Compound  Symmetry  System  Theory  Remark  Result  experimental value
InBiS2  C2/m  -  DFT (r2SCAN)  -  lattice constant a 17.02 Å; lattice constant b 3.763 Å; lattice constant c 6.535 Å; density 6.204 g/cm³; mean distance to the nearest neighbour 2.642 Å; β of the conventional cell 97.11 °  -
tetragonal Ba2Mg4Sn3Sb  P-4m2  -  DFT (r2SCAN)  -  lattice constant a 4.981 Å; lattice constant c 11.88 Å  -
NbIr  P4/mmm  -  DFT (r2SCAN)  -  lattice constant a 2.860 Å; lattice constant c 3.874 Å  a = 2.85, c = 3.861 Å (diffraction)
trigonal KFeMo2O8  P-3  -  hybrid DFT (HSE06)  -  lattice constant a 5.686 Å; lattice constant c 7.265 Å  -
RbCaF3  P4/mbm  K substituting for Rb, 1 in 6  DFT (r2SCAN)  -  lattice constant a 6.232 Å; lattice constant c 4.470 Å; mean distance from the doped site to its 12 nearest neighbours 3.122 Å; change in volume per atom -0.873 %  -
orthorhombic Ni3Cu  Pmm2  substitutional Pt impurity at the Ni site (site 1 of 3), substituted fraction x = 1/24  DFT (r2SCAN)  -  lattice constant a 2.479 Å; lattice constant b 4.077 Å; lattice constant c 4.324 Å; mean distance from the doped site to its 12 nearest neighbours 2.541 Å; change in volume per atom 1.722 %  -
tetragonal VRu2Si  P4/mmm  substitutional Cr impurity at the vanadium site, substituted fraction x = 1/8  DFT (r2SCAN)  -  lattice constant a 4.160 Å; lattice constant c 2.967 Å; mean distance from the doped site to its 8 nearest neighbours 2.576 Å; change in volume per atom 0.017 %  -
tetragonal Sr2Pt4PdGa3  P-4m2  -  DFT (r2SCAN)  -  lattice constant a 4.219 Å; lattice constant c 10.96 Å  -
monoclinic CuAlSTe  Cc  substitutional Sb impurity at the Te site, substituted fraction x = 1/8  DFT (r2SCAN)  -  lattice constant a 8.017 Å; lattice constant b 8.014 Å; lattice constant c 6.804 Å; mean distance from the doped site to its 4 nearest neighbours 2.585 Å; change in volume per atom 0.169 %  -
tetragonal Pt9CuSn2  P4/mmm  substitutional Zn impurity at the Pt site (site 4 of 4), substituted fraction x = 1/18  DFT (r2SCAN)  -  lattice constant a 3.955 Å; lattice constant c 12.01 Å; mean distance from the doped site to its 12 nearest neighbours 2.784 Å; change in volume per atom -0.149 %  -
triclinic Pd8AuSn2  P-1  substitutional In impurity at the Sn site, substituted fraction x = 1/6  DFT (r2SCAN)  -  lattice constant a 4.115 Å; lattice constant b 6.477 Å; lattice constant c 7.342 Å; mean distance from the doped site to its 12 nearest neighbours 2.858 Å; change in volume per atom -0.166 %  -
zinc-blende GaSb  F-43m  Mn substituting for Ga, 1 in 16  DFT (r2SCAN)  -  lattice constant a 6.133 Å; mean distance from the doped site to its 4 nearest neighbours 2.665 Å; change in volume per atom 0.147 %  -
Sc4C3  I-43d  Cu substituting for Sc, 1 in 16  DFT (r2SCAN)  -  lattice constant a 7.169 Å; mean distance from the doped site to its 3 nearest neighbours 2.026 Å; change in volume per atom -1.547 %  -
tetragonal Co5Pt2Pd  I4/mmm  -  DFT (r2SCAN)  -  lattice constant a 5.340 Å; lattice constant c 7.207 Å  -
V2CrCo  P4/mmm  -  DFT (r2SCAN)  doubtful  lattice constant a 2.908 Å; lattice constant c 5.722 Å  -
AlB2-type manganese diboride  P6/mmm  substitutional vanadium impurity at the Mn site, substituted fraction x = 1/8  DFT (r2SCAN)  -  lattice constant a 3.008 Å; lattice constant c 3.025 Å; mean distance from the doped site to its 12 nearest neighbours 2.300 Å; change in volume per atom -0.001 %  -
hexagonal VCoSi  P63mc  -  DFT (r2SCAN)  -  lattice constant a 3.846 Å; lattice constant c 5.687 Å  -
tetragonal TiTa2W3  P4/mmm  substitutional Hf impurity at the Ta site, substituted fraction x = 1/8  DFT (r2SCAN)  -  lattice constant a 3.227 Å; lattice constant c 9.586 Å; mean distance from the doped site to its 8 nearest neighbours 2.827 Å; change in volume per atom 0.684 %  -
tetragonal Y3AgZn2  P4/mmm  -  DFT (r2SCAN)  -  lattice constant a 3.584 Å; lattice constant c 10.74 Å; density 6.082 g/cm³; mean distance to the nearest neighbour 3.093 Å; mean distance from Ag to its 8 nearest neighbours 3.134 Å  -
cubic Ru3Sn7  Im-3m  substitutional In impurity at the Sn site (4-fold site), dopant: In, 7.14%  DFT (r2SCAN)  -  lattice constant a 9.400 Å; mean distance from the doped site to its 4 nearest neighbours 2.810 Å  -
211 MAX phase vanadium aluminium carbide  -  substitutional W impurity at the vanadium site, substituted fraction x = 1/16  DFT (r2SCAN)  -  lattice constant a 2.894 Å; lattice constant c 13.14 Å; mean distance from the doped site to its 3 nearest neighbours 2.079 Å; change in volume per atom 0.863 %  -
orthorhombic PtNi6AgAl8  Cmmm  -  DFT (r2SCAN)  -  lattice constant a 5.803 Å; lattice constant b 24.25 Å; lattice constant c 2.863 Å  -
trigonal ScZnIn  P31m  substitutional Ag impurity at the Zn site (next to 3 In and 6 Sc), substituted fraction x = 1/9  DFT (r2SCAN)  -  lattice constant a 7.670 Å; lattice constant c 3.497 Å; mean distance from the doped site to its 9 nearest neighbours 2.917 Å; change in volume per atom 0.610 %  -
hexagonal chromium dinitride  P-6m2  -  DFT (r2SCAN)  -  lattice constant a 2.707 Å; lattice constant c 3.678 Å; density 5.693 g/cm³; mean distance to the nearest neighbour 1.548 Å; shortest distance between two atoms 1.347 Å  -